Computed values

formula & space group & system & theory & remark & result & lab value \\
\hline
tetragonal La$_3$Cu & P4/mmm & (110) face, 10.3 Å thick film & DFT-HSE06 & - & computed band gap 0.00 eV & - \\
Sr8MgIn2 & Immm & - & PET-OMat-S (machine-learned potential) & - & bulk modulus 16 GPa & - \\
tetragonal LaYAgZn & P4mm & neutral Ag$_{\mathrm{i}}$, 32-atom supercell & DFT-r2SCAN & - & largest shift of a host atom 0.824 Å & - \\
rhombohedral Ni$_2$ZrSnO$_6$ & R3 & - & DFT-r2SCAN & not the ground state & lattice constant a 5.221 Å; lattice constant c 14.18 Å & - \\
CaTi2O4-type magnesium aluminate & - & Ni$_{\mathrm{Al}}$, substituted fraction x = 1/20 & DFT-HSE06 & - & lattice constant a 2.778 Å; lattice constant b 9.171 Å; lattice constant c 9.344 Å; mean distance from the doped site to its 6 nearest neighbours 1.951 Å; change in volume per atom 0.180 % & - \\
hexagonal ScNi$_2$Sb & P6$_3$/mmc & (10-10) face, 10.9 Å thick film & SG4 & - & work function 3.45 eV & - \\
monoclinic V$_3$SnGe$_5$ & C2 & - & DFT-PBEsol & - & longitudinal speed of sound in a polycrystal 5.869 km/s; transverse speed of sound in a polycrystal 3.514 km/s; elastic Debye temperature 468.7 K & - \\
Pt2PdGe4 & R-3m & (10-11) surface, 10.2 Å film & r2SCAN+SOC & - & computed band gap 0.00 eV & - \\
orthorhombic Ir$_6$CoGa$_5$ & Immm & (001) face, 6.4 Å thick film & DFT-r2SCAN & doubtful: it includes the strain energy of another functional's geometry & surface energy 1.63 J/m² & - \\
orthorhombic calcium silicon nitride & Pna2$_1$ & P$_{\mathrm{N}}$ (site 1 of 2), substituted fraction x = 1/16 & BLYP & doubtful: it includes the strain energy of another functional's geometry & substitution energy 2.70 eV & - \\
rhombohedral Fe$_6$Co & R-3m & (0001) face, 5.7 Å thick film & PET-OMat-S (machine-learned potential) & - & surface energy 2.75 J/m² & - \\
cubic silver tetracyanoborate & P-43m & - & DFT-HSE06 & - & lattice constant a 5.781 Å; density 1.915 g/cm³; mean distance to the nearest neighbour 1.306 Å; mean distance from N to its nearest neighbour 1.151 Å & a = 5.732 Å (single crystal, single-crystal X-ray diffraction), density = 1.964 g/cm³ (cubic, X-ray density) \\
WMoNi2 & P4/mmm & Nb substituting for W, 1 in 8 & r2SCAN+rVV10+SOC & - & density of states within about 0.4 eV of the Fermi level 0.884 states/eV per atom & - \\
tetragonal V$_4$SiSb$_2$ & I4/mcm & (101) face, 8.4 Å thick film & DFT-HSE06 & doubtful: it includes the strain energy of another functional's geometry & surface energy 1.55 J/m² & - \\
orthorhombic Nb$_3$AsP$_2$ & Fdd2 & (100) face, 5.9 Å thick film & PET-OMat-S (machine-learned potential) & - & surface energy 1.98 J/m² & - \\
LaAg2Zn & R-3m & - & HSEsol+SOC & - & density of states within about 0.2 eV of the Fermi level 0.611 states/eV per atom; mean Fermi velocity 5.592 10⁵ m/s & - \\
orthorhombic ordered Mg$_{0.5}$Cd$_{0.5}$Zr$_3$ & Cmmm & - & DFT-HSE06 & - & computed band gap 0.00 eV & - \\
monoclinic Zr$_3$S$_3$Se$_2$Te & Cm & freestanding sheet, 2-layer & TASK & doubtful & electron affinity 4.77 eV & - \\
tetragonal CaNi$_2$Cu$_4$ & I4/mmm & Fe$_{\mathrm{Ni}}$, substituted fraction x = 1/8 & DFT-PBEsol & - & substitution energy 0.44 eV & - \\
YRu4P2 & P42/mnm & (001) surface, 9.4 Å film & HSE12s & - & work function 4.24 eV & - \\
Al4CN2O & I-42m & neutral N-on-C antisite, 40-atom cell & DFT-HSE06 & doubtful & net spin moment of the cell 0.000 μB; largest spin moment on one atom 0.000 μB & - \\
tetragonal SrCa$_2$Zn$_2$ & P4/mbm & Cd$_{\mathrm{Ca}}$, 25% Cd-doped & DFT-r2SCAN & - & density of states within about 0.4 eV of the Fermi level 0.672 states/eV per atom & - \\
monoclinic Ca$_2$Y$_3$S$_6$ & C2/m & Cl$_{\mathrm{S}}$ (site 2 of 2), substituted fraction x = 1/18 & DFT-PBEsol & - & density of states within about 0.4 eV of the Fermi level 0.281 states/eV per atom & - \\
rhombohedral TiIr$_3$O$_8$ & R-3 & - & MVS & - & density of states within about 0.4 eV of the Fermi level 0.461 states/eV per atom & - \\